DFT results

CoCuAs (F-43m) was studied in DFT (r2SCAN), where its length of lattice vector a equals 5.485 angstrom, its ρ equals 7.945 g/cm3 and its ⟨dNN⟩ equals 2.375 angstrom.
monoclinic Tl₃V₂CrO₆ (C2/m, #12) was studied in PBE+U, where its length of lattice vector a equals 15.78 angstrom, its cell parameter along the b axis equals 3.176 angstrom, its cell parameter along the c axis equals 8.481 angstrom and its angle between the a and c axes of the conventional cell equals 118.0 degrees.
BaYMn4P4 (P4/mmm) (at 3 GPa) was studied in DFT (PBEsol), where its length of lattice vector a equals 3.756 angstrom, its cell parameter along the c axis equals 10.98 angstrom, its ρ equals 6.108 g/cm3, its ⟨dNN⟩ equals 2.398 angstrom, its min. Ba–1NN distance equals 3.239 angstrom and its maximum distance from Ba to its first-shell neighbors equals 3.756 angstrom.
Within DFT (PBEsol), tetragonal V₂Cu₅Ni (P4̄m2, #115) is found to have a length of lattice vector a of 4.038 angstrom, a cell parameter along the c axis of 5.714 angstrom, a ρ of 8.526 g/cm3 and a ⟨dNN⟩ of 2.452 angstrom.
Within DFT (r2SCAN), rhombohedral SnSi₆C₃Ge₄ (R3m, #160) is found to have a length of lattice vector a of 3.634 angstrom, a cell parameter along the c axis of 63.02 angstrom, a ρ of 4.243 g/cm3 and a ⟨dNN⟩ of 2.107 angstrom.
Within hybrid DFT (HSE06), rhombohedral Zn₄S₃Te (R3m, #160) (under 4 GPa pressure) is found to have a length of lattice vector a of 3.895 angstrom, a cell parameter along the c axis of 38.28 angstrom, a ρ of 4.807 g/cm3, a ⟨dNN⟩ of 2.342 angstrom, a min. S–1NN distance of 2.291 angstrom and a maximum distance from S to its first-shell neighbors of 2.355 angstrom.
rhombohedral In₂Al₂P₃Sb (R3m, #160) was studied in DFT (r2SCAN), where its length of lattice vector a equals 4.115 angstrom, its cell parameter along the c axis equals 40.94 angstrom, its ρ equals 4.134 g/cm3, its ⟨dNN⟩ equals 2.482 angstrom, its min. P–1NN distance equals 2.358 angstrom and its maximum distance from P to its first-shell neighbors equals 2.571 angstrom.
Within r2SCAN+D3(BJ), rhombohedral TcF₆ (R3̄, #148) (remark: doubtful) is found to have a length of lattice vector a of 4.911 angstrom and a cell parameter along the c axis of 13.52 angstrom.
Within DFT (r2SCAN), tetragonal Mn₈Sn (I4/mmm, #139) is found to have a length of lattice vector a of 7.618 angstrom, a cell parameter along the c axis of 3.584 angstrom, a ρ of 8.914 g/cm3, a ⟨dNN⟩ of 2.318 angstrom, a min. Mn–1NN distance of 2.260 angstrom and a maximum distance from Mn to its first-shell neighbors of 2.835 angstrom.
Within DFT (r2SCAN), tetragonal Zr₂PdCu (P4/mmm, #123) (-1% [110] uniaxial strain) is found to have a length of lattice vector a of 3.317 angstrom, a cell parameter along the c axis of 6.502 angstrom, a ρ of 8.183 g/cm3, a ⟨dNN⟩ of 2.829 angstrom, a min. Pd–1NN distance of 2.872 angstrom and a maximum distance from Pd to its first-shell neighbors of 3.317 angstrom.
monoclinic CsRbLiSb (P2₁/m, #11) was studied in DFT (PBEsol), where its length of lattice vector a equals 6.816 angstrom, its cell parameter along the b axis equals 6.485 angstrom, its cell parameter along the c axis equals 7.442 angstrom, its ρ equals 3.620 g/cm3, its ⟨dNN⟩ equals 3.220 angstrom and its angle between the a and c axes of the conventional cell equals 104.5 degrees.
Within DFT (r2SCAN), monoclinic Ca₂Pt₂In (C2/c, #15) (+1% (100) biaxial strain) is found to have a length of lattice vector a of 10.02 angstrom, a cell parameter along the b axis of 5.742 angstrom, a cell parameter along the c axis of 8.227 angstrom, a ρ of 8.500 g/cm3, a ⟨dNN⟩ of 2.815 angstrom and a min. Ca–1NN distance of 3.051 angstrom. As measured, Ca2Pt2In (C2/c) has a = 10.043, b = 5.689, c = 8.131 Å (X-ray powder and single-crystal diffraction, on the paper's own axes).
Within DFT (r2SCAN), hexagonal Cd₃PtGa₃Ge₂ (P6̄2m, #189) (under 9 GPa pressure) is found to have a length of lattice vector a of 6.786 angstrom, a cell parameter along the c axis of 3.938 angstrom, a ρ of 9.377 g/cm3, a ⟨dNN⟩ of 2.637 angstrom, a min. Ga–1NN distance of 2.591 angstrom and a maximum distance from Ga to its first-shell neighbors of 3.092 angstrom.
Within DFT (r2SCAN), tetragonal Sr₂Pd₄As₃ (I4̄m2, #119) (under 4 GPa pressure) is found to have a length of lattice vector a of 4.276 angstrom, a cell parameter along the c axis of 19.74 angstrom, a ρ of 7.596 g/cm3, a ⟨dNN⟩ of 2.623 angstrom, a min. As–1NN distance of 2.386 angstrom and a maximum distance from As to its first-shell neighbors of 2.876 angstrom.
tetragonal Ba₂MnPtN (P4/mmm, #123) (under 4 GPa pressure) was studied in DFT (r2SCAN), where its length of lattice vector a equals 5.530 angstrom, its cell parameter along the c axis equals 3.757 angstrom, its ρ equals 7.787 g/cm3, its ⟨dNN⟩ equals 2.526 angstrom and its mean Mn-site bond distance (CN = 2) equals 1.878 angstrom.
Within DFT (r2SCAN), HfZr2C2 (P3m1) is found to have a length of lattice vector a of 3.303 angstrom, a cell parameter along the c axis of 16.49 angstrom, a ρ of 8.204 g/cm3 and a ⟨dNN⟩ of 2.262 angstrom.
Within DFT (r2SCAN), monoclinic CdGePSb (C2, #5) is found to have a length of lattice vector a of 8.578 angstrom, a cell parameter along the b axis of 11.63 angstrom, a cell parameter along the c axis of 5.967 angstrom, a ρ of 5.244 g/cm3 and a ⟨dNN⟩ of 2.501 angstrom.
Within DFT (r2SCAN), CaLaLiIn (F-43m) is found to have a length of lattice vector a of 7.795 angstrom, a ρ of 4.218 g/cm3 and a ⟨dNN⟩ of 3.375 angstrom.
Within r2SCAN+D3(BJ), triclinic C₄H₈N₁₀O₈ (P1̄, #2) (+1.6% (010) biaxial strain) is found to have a length of lattice vector a of 5.858 angstrom, a cell parameter along the b axis of 7.263 angstrom, a cell parameter along the c axis of 8.312 angstrom, a ρ of 1.865 g/cm3, a ⟨dNN⟩ of 1.198 angstrom and a min. C–1NN distance of 1.312 angstrom. When C4H8N10O8 (P-1) is measured, a = 5.769, b = 7.321, c = 8.406 Å (single crystal, 296 K, single-crystal X-ray diffraction, on the paper's own axes).
Within DFT (r2SCAN), tetragonal Hf₅MoCo₄ (P4/mmm, #123) is found to have a length of lattice vector a of 3.196 angstrom, a cell parameter along the c axis of 16.03 angstrom, a ρ of 12.41 g/cm3 and a ⟨dNN⟩ of 2.757 angstrom.
DyFe8Cd3 (R3m) was studied in DFT (PBE), where its length of lattice vector a equals 5.030 angstrom and its cell parameter along the c axis equals 24.72 angstrom.
trigonal TaNbN₂ (P3̄m1, #164) was studied in DFT (r2SCAN), where its length of lattice vector a equals 2.917 angstrom, its cell parameter along the c axis equals 17.62 angstrom, its ρ equals 11.58 g/cm3 and its ⟨dNN⟩ equals 2.225 angstrom.
rhombohedral Zr₄Ir₂Co (R3̄m, #166) (under 8 GPa pressure) was studied in DFT (r2SCAN), where its length of lattice vector a equals 4.521 angstrom, its cell parameter along the c axis equals 21.93 angstrom, its ρ equals 10.37 g/cm3, its ⟨dNN⟩ equals 2.743 angstrom, its min. Zr–1NN distance equals 2.737 angstrom and its maximum distance from Zr to its first-shell neighbors equals 2.789 angstrom.
MnFe14Co (Cmmm) (+1% uniaxial strain along [100]) was studied in DFT (PBEsol), where its length of lattice vector a equals 5.631 angstrom, its cell parameter along the b axis equals 7.861 angstrom, its cell parameter along the c axis equals 7.853 angstrom, its ρ equals 8.557 g/cm3, its ⟨dNN⟩ equals 2.412 angstrom and its min. Mn–1NN distance equals 2.406 angstrom.